Calculated properties

DFT (PBEsol) gives Mn4FeNi5 [C2/m, No. 12] an a-axis lattice constant of 11.90 Å, a lattice constant b of 4.084 Å, a cell parameter along the c axis of 4.950 Å, a density ρ of 8.109 g/cm^3, an avg. NN distance r_NN of 2.459 Å and a lattice angle β of the conventional cell of 104.3 °.

SCAN+rVV10 gives ScAlTe3 [R-3, No. 148] a ΔE_f of -0.83 eV atom⁻¹.

HSE06 hybrid DFT gives Ge4Se5O3 [P1, No. 1] a cell volume per atom of 23.9 Å3/atom.

HSE06 hybrid DFT gives Ba4Sr2O5N [P1, No. 1] (intermediate pair) (remark: doubtful) a computed width of the largest electronic gap close to E_F of 1.681 eV.

DFT (PBEsol) gives yttrium monoaluminate [Pmc21, No. 26] a θ_D from elastic constants of 596.3 K.

r2SCAN meta-GGA predicts that CaAlTaO5 [C2/c] has an a-axis lattice constant of 6.728 Å, a lattice constant b of 8.955 Å and a cell parameter along the c axis of 7.376 Å. When it is measured, a = 6.676, b = 8.955, c = 7.349 Å (powder X-ray diffraction, on the paper's own axes).

MGGAC predicts that the (001) surface of BaTeSe2 [C2/c] (14.4 Å film) has a conduction band minimum below the vacuum level of 4.21 eV.

DFT (PBEsol) gives Cu_Si in sinoite (disilicon dinitride oxide) (1 out of 16) (remark: doubtful: the cell isn't fully relaxed) a computed width of the largest electronic gap close to E_F of 4.159 eV and a computed occupied-unoccupied gap of 0.307 eV.

DFT-LDA gives Re_W in ReO3-type tungstia (25% Re-doped) a computed width of the largest electronic gap close to E_F of 0.241 eV and a computed occupied-unoccupied gap of 0.000 eV. In the lab, undoped WO3 (P21/c) shows a band gap of 2.68 eV (bulk).

r2SCAN+D3(BJ)-ATM gives Ca_i (q = 0) in Ca4Sb2S [I-42d, No. 122] (28-atom supercell, referenced to the pure elements) a formation energy E_f of 3.28 eV.

r2SCAN meta-GGA predicts that CsAlH2 [Cmcm, No. 63] has a computed width of the largest electronic gap close to E_F of 1.038 eV and a computed occupied-unoccupied gap of 1.038 eV.

PET-OMat-S (machine-learned potential) predicts that V_Hf (q = 0) (site 1 of 2) in HfTaNbC3 [P4mm, No. 99] (48-atom supercell, referenced to the pure elements) has a formation energy E_f of 6.61 eV.

r2SCAN meta-GGA predicts that a (110) thin film of Zr2NbIn (about 12 Å thick, with aluminum in place of the outermost indium) has a mean density of states in a window of roughly ±0.2 eV centred on E_F of 1.096 states/eV per atom.

DFT (PBEsol) predicts that Nb_Ir (q = 0) in Ti3Nb3Ir2 [R32, No. 155] (32 atoms per supercell) has a mean density of states in a window of roughly ±0.4 eV centred on E_F of 0.928 states/eV per atom.

HSE06 hybrid DFT gives Hf6CN [P312, No. 149] (remark: doubtful: it includes the strain energy of another functional's geometry) a ΔE_f of -0.78 eV atom⁻¹.

HSE06 hybrid DFT predicts that Re_V in CV2 [P-3m1, No. 164] (1 out of 18) has a substitution energy E_sub of 0.67 eV.